DFT results

Crystal	Space group	Case	experiment	Theory	Remark	Result
Al6N5As	No. 156	-	-	PBEsol	-	formation energy -1.16 eV per atom
Hf2TiC3	No. 71	-	-	PET-OMAD-S (machine-learned potential)	-	lowest optical phonon at the zone centre (negative if imaginary) 148.8 cm⁻¹
Zr2RuN3	No. 164	-	-	MS2	doubtful: it includes the strain energy of another functional's geometry	formation energy -1.17 eV per atom
Na2H8AsPO10	Pm	at 3 GPa	-	MACE-MPA-0 (machine-learned potential)	-	volume 9.9 Å³ per atom
Ti3VO8	No. 65	+2.4% equibiaxial strain in (001)	-	MACE-MPA-0 (machine-learned potential)	-	energy relative to the unstrained cell 10.49 meV/atom; mean in-plane stress, positive in tension 6.468 GPa
MgCo6Sn6	P6/mmm	-	-	LDA	-	density of states within about 0.4 eV of the Fermi level 0.959 states/eV per atom
LiIrF6	No. 148	-	volume 12.60 Å³/atom (diffraction)	SevenNet-l3i5 (machine-learned potential)	-	volume 14.0 Å³ per atom
YIn2GaN4	No. 139	using the YSc2GaN4 cell parameters	-	PBE	-	mean distance to the nearest neighbour 2.171 Å; mean distance from the In site to its 6 nearest neighbours 2.300 Å
boron nitride	No. 194	(0001) biaxial strain, ε_∥ = +3.6%, ε_⊥ = 0	unstrained BN (hexagonal, P63/mmc): band gap 6.0 eV	HSE03	-	calculated band gap 4.32 eV
calcium zirconate	No. 99	using the PbZrO3 cell parameters	-	PBE	-	lowest optical phonon at the zone centre (negative if imaginary) 41.91 cm⁻¹
ordered GaP0.5As0.5	No. 8	+3.6% equibiaxial strain in (010)	-	PBEsol	-	energy relative to the unstrained cell 26.07 meV/atom; mean in-plane stress, positive in tension 5.242 GPa
zinc silicon nitride	No. 160	(0001) biaxial strain, ε_∥ = +2.4%, ε_⊥ = 0	-	PBEsol	-	mean distance to the nearest neighbour 1.800 Å; shortest distance from Zn to its first shell of neighbours 1.954 Å; longest distance from Zn to its first shell of neighbours 2.130 Å
ordered Cd0.5Zn0.5Se	No. 26	-	-	Stillinger-Weber (force field)	-	bulk modulus 59 GPa
DyHf2Zr	No. 25	-	-	PBEsol	-	formation energy 0.07 eV per atom
beta-gallium oxide	No. 12	-	smallest direct gap 4.9 eV (β, ARPES)	HSE06@PBE	-	calculated smallest direct gap 4.024 eV
Ge2BiGaTe5	No. 160	-	-	LDA (VWN)	-	calculated band gap 0.00 eV
Mo2Se2TeS	-	two-dimensional (2D) nanosheet, both in-plane lattice constants changed by +1.5%	-	PBE	-	energy relative to the unstrained cell 5.548 meV/atom; mean in-plane stress, positive in tension 1.742 N/m
Sn3Ge3N8	P-6	-	-	PBEsol	-	electron effective mass 0.16 electron masses
TiMo2	Fmmm	-	-	rSCAN	-	density of states within about 0.2 eV of the Fermi level 0.943 states/eV per atom; mean Fermi velocity 4.905 10⁵ m/s
Ga2AlAs3	No. 44	-	-	PBE	-	calculated band gap 0.96 eV
In2PAs	P-4m2	+1% biaxial strain in the (110) plane	-	PET-OMAD-S (machine-learned potential)	-	volume 27.0 Å³ per atom
W3MoO12	Pmmm	-	-	PBE0@PBE	-	calculated band gap 2.56 eV
ordered Ge0.2Si0.8	No. 166	-	-	PBE	-	calculated smallest direct gap 1.286 eV
niobium arsenide	No. 109	+2% equibiaxial strain in (110)	unstrained NbAs (I41md): volume 17.39 Å³/atom (diffraction)	PW91	-	volume 18.3 Å³ per atom
RuVIr2Si8	No. 10	at 2.5 GPa	-	PBE	-	volume 14.8 Å³ per atom
SnSSe	-	two-dimensional (2D) nanosheet, uniaxial strain ε_yy = +1.5%, y in-plane and ⊥ shortest lattice vector	-	vdW-DF2	doubtful	ionization energy 6.88 eV
WTiO4	No. 65	at 8 GPa	-	WC	-	calculated band gap 0.00 eV
NbRu2IrO8	No. 44	-	-	optB88-vdW	doubtful: it includes the strain energy of another functional's geometry	formation energy -1.70 eV per atom
FeNi2	Fd-3m	-	FeNi2 (awaruite, Pm-3m): density 8.1 g/cm³ (natural mineral, specific gravity, minor Co, S and SiO2)	PBE	-	density 8.169 g/cm³; mean distance to the nearest neighbour 2.451 Å; lattice constant a 6.556 Å; shortest distance from Ni to another atom 2.318 Å
molybdenum disulfide	-	two-dimensional (2D) nanosheet, both in-plane lattice constants changed by +0.5%	-	PBE	-	calculated smallest direct gap 1.631 eV
HfZrS2TeSe	No. 6	-	-	PBE+D3(BJ)	-	lattice constant a 6.408 Å; lattice constant b 3.713 Å; lattice constant c 12.43 Å; density 6.074 g/cm³; mean distance to the nearest neighbour 2.614 Å; β of the conventional cell 91.89 °
GaScO3	No. 167	-	-	PBE	-	elastic constant C13 82.40 GPa; elastic constant C33 168.8 GPa; elastic constant C44 63.01 GPa; Poisson's ratio (Hill average) 0.294; longitudinal speed of sound in a polycrystal 7.187 km/s; transverse speed of sound in a polycrystal 3.884 km/s